DFT results

## Co1 Ni1 (C2/m)
DFT-r2SCAN results
Co atomic magnetic moment μ(Co): 1.99 μB
Ni atomic magnetic moment μ(Ni): 0.81 μB
experiment: Co1 Ni1 (alloy, Fm-3m): ordered moment 1.8 μB (for Co, neutron diffuse scattering); Co1 Ni1 (Fm-3m): ordered moment 0.6 μB (for Ni, neutron diffraction)

## Cr3 Ir1 V4 (P4/mmm)
DFT-r2SCAN results
V atomic magnetic moment μ(V): -1.04 μB
Ir atomic magnetic moment μ(Ir): 0.24 μB

## Tl2MnUTe4 (P2/m)
r²SCAN+rVV10 results
Mn atomic magnetic moment μ(Mn): 4.48 μB
U atomic magnetic moment μ(U): 2.29 μB

## Ce1 K3 Se6 U2 (C2/m)
r²SCAN+rVV10 results
Ce atomic magnetic moment μ(Ce): 1.09 μB
U atomic magnetic moment μ(U): 2.66 μB

## Rb3ZnO3 (C2/m)
DFT-r2SCAN results
Zn atomic magnetic moment μ(Zn): 0.10 μB

## Br1 Eu1 O2 Sb1 (Cmcm)
DFT-r2SCAN results
Eu atomic magnetic moment μ(Eu): 6.76 μB

## Ba6 N1 Pt1 (P-31m)
r²SCAN+rVV10 results
Ba atomic magnetic moment μ(Ba): 0.03 μB
N atomic magnetic moment μ(N): 0.05 μB

## Cr1 F4 Sr1 (C2/c)
r²SCAN+U results
Cr atomic magnetic moment μ(Cr): 3.09 μB

## Cu1 Eu1 S2 Sc1 Se1 (Cmcm)
DFT-r2SCAN results
Eu atomic magnetic moment μ(Eu): 6.83 μB
Sc atomic magnetic moment μ(Sc): 0.04 μB

## Mo2 Nb1 Ti6 (P-3m1)
DFT-r2SCAN results
Nb atomic magnetic moment μ(Nb): -0.33 μB
Mo atomic magnetic moment μ(Mo): -0.14 μB

## Ba1 Co1 Cr1 P2 (I-4m2)
DFT-r2SCAN results
Cr atomic magnetic moment μ(Cr): 2.39 μB
Co atomic magnetic moment μ(Co): -1.34 μB
P atomic magnetic moment μ(P): -0.11 μB

## Ca2 Pu1 Sr1 Te4 (P2/m)
r²SCAN+rVV10 results
Pu atomic magnetic moment μ(Pu): 5.44 μB

## NaCoAsO4 (R-3)
r²SCAN+U results
Co atomic magnetic moment μ(Co): 2.62 μB

## Co1 Rh4 Ti5 (P4/mmm)
DFT-r2SCAN results
Co atomic magnetic moment μ(Co): 1.50 μB

## Fe7 Rh1 (Im-3m)
DFT-r2SCAN results
Rh atomic magnetic moment μ(Rh): 0.90 μB

## Fe3 Mn1 Zr2 (R-3m)
DFT-r2SCAN results
Zr atomic magnetic moment μ(Zr): -0.80 μB
Mn atomic magnetic moment μ(Mn): 2.88 μB
Fe atomic magnetic moment μ(Fe): 2.45 μB

## Ca1 Ni1 Ru1 (Imma)
DFT-r2SCAN results
Ca atomic magnetic moment μ(Ca): -0.04 μB
Ni atomic magnetic moment μ(Ni): 0.58 μB
Ru atomic magnetic moment μ(Ru): 0.33 μB

## Am1 Eu1 O6 V1 Zr1 (Cm)
r²SCAN+U results
Eu atomic magnetic moment μ(Eu): 6.48 μB
Am atomic magnetic moment μ(Am): 5.77 μB
V atomic magnetic moment μ(V): 1.50 μB

## Br4 In1 Np1 (C2/c)
r²SCAN+rVV10 results
Np atomic magnetic moment μ(Np): 3.73 μB

## La3 O7 Rh1 (Cmcm)
DFT-r2SCAN results
Rh atomic magnetic moment μ(Rh): 0.89 μB

## O6 Ru1 Sr2 Ta1 (C2/m)
DFT-r2SCAN results
Ru atomic magnetic moment μ(Ru): 0.61 μB

## B4 Ni3 O12 Pa1 (C2)
r²SCAN+U results
Pa atomic magnetic moment μ(Pa): 0.04 μB

## Ca3 Co8 La1 P8 (P4/mmm)
DFT-r2SCAN results
La atomic magnetic moment μ(La): 0.05 μB

## Co3Ni (I4/mmm)
DFT-r2SCAN results
Ni atomic magnetic moment μ(Ni): 0.70 μB